{"compound": "ordered Cd0.5Zn0.5As2", "space_group": "P21/c", "method": "HSE06", "calculated energy band gap [eV]": 0.97}
{"compound": "copper beryllium silicide (CuBeSi)", "space_group": "F-43m", "system": "spin-orbit: if heavy", "method": "anisotropic Eliashberg theory in r²SCAN", "Tc (anisotropic Eliashberg, r2SCAN, any SOC correction included) [K]": 3.5}
{"compound": "Ga2TaNb3O12", "space_group": "Cmmm", "method": "r2SCAN", "net magnetic moment μ [Bohr magnetons per atom]": 0.00}
{"compound": "YbCuZn2", "space_group": "Cmcm", "method": "r2SCAN", "atomic volume [Å^3/atom]": 17.2}
{"compound": "lanthanum scandium copper antimonide (La2ScCu3Sb4)", "space_group": "I-42d", "method": "r2SCAN", "net magnetic moment μ [Bohr magnetons per atom]": 0.00}
{"compound": "InGe2Se", "space_group": "P3m1", "method": "HSE06+D3", "net magnetic moment μ [Bohr magnetons per atom]": 0.00}
{"compound": "CuAsSe2", "space_group": "Pnma", "method": "MPB, on r²SCAN+rVV10 with the gap of HSE06", "minimum waveguide pitch (two guides, λ = 1550 nm) [nm]": 706}
{"compound": "Sc2Si2O7", "space_group": "P43212", "measured": "Sc2Si2O7 (beta (type C), C2/m): Young's modulus = 229 GPa (ceramic, 300 K, nanoindentation)", "method": "r²SCAN+rVV10", "modulus of elasticity in shear [GPa]": 93, "Young's modulus E [GPa]": 240}
{"compound": "Mg-Ni-Zn-Ga compound Mg2Ni9Zn2Ga6", "space_group": "R-3m", "method": "r2SCAN", "ρ(300 K) for 8 nm × 8 nm wire from r2SCAN [μΩ cm]": 9.3}
{"compound": "Na2Cu2SeS", "space_group": "Pmmn", "method": "r²SCAN+rVV10", "calculated Kane energy EP of the lowest direct interband transition [eV]": 3.56}
{"compound": "zircon (ZrSiO4)", "measured": "highest zone-centre phonon = 1008 cm⁻¹ (zircon, tetragonal, Raman spectroscopy)", "method": "r2SCAN", "maximum phonon frequency ω_max at the Gamma point (no NAC) [1/cm]": 1011, "intensity of the strongest IR band in the 770–1250 cm⁻¹ region relative to the total IR intensity at all frequencies [%]": 40, "IIR of the most intense line in the range 770–1250 cm⁻¹ [km/mol per formula unit]": 2537, "total IR intensity per unit volume between 770 and 1250 cm⁻¹ [km/mol per Å³]": 54.76, "frequency of the most intense IR-active phonon from 770 to 1250 cm⁻¹ [1/cm]": 868}
{"compound": "Ca4CoHf5Ti5TaO28", "space_group": "P1", "method": "r²SCAN+rVV10", "atomic volume [Å^3/atom]": 11.7}
{"compound": "tantalum monosulfide", "space_group": "P-6m2", "method": "r2SCAN", "root-mean-square band velocity at EF [10⁵ m/s]": 6.93, "unscreened plasma frequency along a [eV]": 6.28, "plasma frequency ωp along b [eV]": 6.28, "plasma frequency along the c axis [eV]": 8.03}
{"compound": "Sc2O2Te", "space_group": "P21/m", "method": "HSE06", "calculated energy band gap [eV]": 1.81}
{"compound": "Li3Ti2O5", "space_group": "C2/m", "method": "r²SCAN+U", "modulus of elasticity in shear [GPa]": 96, "Young's modulus E [GPa]": 231}
{"compound": "barium lanthanum zinc telluride (Ba2LaZnTe2)", "space_group": "P-3m1", "system": "wavelength: 633, thickness: 10", "method": "r2SCAN", "b*": -12, "metric chroma (C*)": 17, "total solar absorptance of a smooth, flat surface [%]": 65, "visible light transmittance of a film 10 nm thick [%]": 79, "mean absorption cross section per unit volume of a small sphere in water at wavelengths from 400 to 700 nm [μm² per μm³]": 11.9, "mean absorption cross section per unit volume of a small sphere in water at wavelengths from 700 to 1350 nm [μm² per μm³]": 21.0}